Simulation summary

Compound; Space group; experiment; Method; Result
Hf5S2Se8; C2/m; HfS0.4Se1.6 (alloy, CdI2-type layered hexagonal, P-3m1): band gap 1.35 eV (300 K, optical absorption); HSE06 hybrid DFT; calculated energy band gap 1.21 eV
CsGdSeS; P2/m; -; r2SCAN0; magnetic moment per atom 1.75 μB/atom